Simulation summary

crystal, space group, case, observed, functional, remark, result
CdZn3Si2O8, R-3m, -, -, r²SCAN+rVV10, -, computed band gap 2.7 eV
monoclinic ordered Mg₀.₇₅Cd₀.₂₅S₀.₂₅Se₀.₂₅Te₀.₅, Cm, at 3 GPa, -, r²SCAN+D3(BJ), -, mean electronic relative permittivity 5.065; long-wavelength refractive index (mean over directions) 2.251
WC-type TaN, -, -, "bulk modulus 351 GPa (powder, in situ high-pressure X-ray diffraction)", GGA-PBEsol, -, bulk modulus 365 GPa
rhombohedral Mg₃In₂O₆ (magnesium indium oxide), R3m, -, -, HSE, -, lattice constant a 3.421 Å; lattice constant c 41.40 Å; density 4.732 g/cm³; mean distance to the nearest neighbour 1.999 Å
trigonal GaIn₂AsSb₂, P3m1, -0.75% biaxial strain in the (0001) plane, -, SG4, -, volume 30 Å³ per atom
Co2B, I4/mcm, +1.6% biaxial strain in the (001) plane, unstrained Co2B (I4/mcm): volume 8.85 Å³/atom (diffraction), r²SCAN, -, volume 9 Å³ per atom
trigonal ZnCoSr₂O₂Se₂, P3m1, -, -, SevenNet-0 (machine-learned potential), not the ground state, lowest optical phonon at the zone centre (negative if imaginary) 46.68 cm⁻¹
NiAuSn, I4/mmm, +0.75% uniaxial strain along [100], -, SCAN+rVV10, -, density of states within about 0.2 eV of the Fermi level 0.664 states/eV per atom
cubic HfMoCo₄ intermetallic, F4̄3m, -, -, HSE, -, lowest optical phonon at the zone centre (negative if imaginary) -133.0 cm⁻¹
rhombohedral Zn₅Be₂S₄Se₃, R3m, -, -, GGA-PBEsol, without LO-TO splitting, highest zone-center phonon frequency 595 cm⁻¹
tetragonal SrPd₂P₄ (strontium palladium phosphide), I4/mmm, -, -, GGA-PBEsol, without LO-TO splitting, highest zone-center phonon frequency 521 cm⁻¹
tetragonal LiZn₂GaSe₄ (lithium zinc gallium selenide), I4̄2m, -, -, MACE-MPA-0 (machine-learned potential), -, elastic constant C44 32.31 GPa; Poisson's ratio (Hill average) 0.292; longitudinal speed of sound in a polycrystal 4.088 km/s; transverse speed of sound in a polycrystal 2.218 km/s; elastic Debye temperature 256.1 K
monoclinic CaGe₄O₉, C2, +0.5% biaxial strain in the (010) plane, -, GGA-PBEsol, -, "energy relative to the unstrained cell 0.373 meV/atom; mean in-plane stress, positive in tension 0.987 GPa"
trigonal Al₂GaP₂Sb, P3m1, -, -, PET-MAD-S 1.6 (machine-learned potential), without LO-TO splitting, highest zone-center phonon frequency 420 cm⁻¹
hexagonal Zr₄RuAlN₂ (zirconium ruthenium aluminum nitride), P6̄m2, -, -, r²SCAN, -, formation energy -1.1 eV per atom
rock-salt PbSe, -, -2.4% biaxial strain in the (110) plane, "unstrained PbSe (cubic, Fm-3m): band gap 0.27 eV (300 K)", HSE, -, computed band gap 0.4 eV
triclinic Na₂AsPS₄, P1, -1% uniaxial strain along [001], -, PET-MAD-S 1.6 (machine-learned potential), -, volume 23 Å³ per atom
trigonal ordered Hg₀.₂₅Zn₀.₇₅S₀.₂₅Se₀.₇₅, P3m1, -, -, MACE-MPA-0 (machine-learned potential), -, lowest optical phonon at the zone centre (negative if imaginary) 24.85 cm⁻¹
cubic V₄Fe₃W intermetallic, Im3̄m, -, -, r²SCAN, doubtful, density 8.736 g/cm³; mean distance to the nearest neighbour 2.578 Å; lattice constant a 5.954 Å; mean distance from W to its 8 nearest neighbours 2.578 Å; mean distance from Fe to its 8 nearest neighbours 2.578 Å
tetragonal CoLi₂Sr₂O₂S₂, I4/mmm, +1.5% uniaxial strain along [001], -, DFT-LDA, -, density of states within about 0.2 eV of the Fermi level 0.338 states/eV per atom; spin polarisation near the Fermi level -67.35 %; largest spin moment on one atom 1.576 μB
C15b SnCu₄Mg, -, -, -, HISS+SOC, -, density of states within about 0.2 eV of the Fermi level 0.115 states/eV per atom
hexagonal Sc₃LiIn₃Si₂ (scandium lithium indium silicide), P6̄2m, -, -, HSE, -, volume 19 Å³ per atom
LiCuGa2Se3S, P1, -, -, SevenNet-0 (machine-learned potential), -, bulk modulus 46 GPa
cubic LiAg₃ZrSe₄ (lithium silver zirconium selenide), P4̄3m, -, -, r²SCAN, -, volume 26 Å³ per atom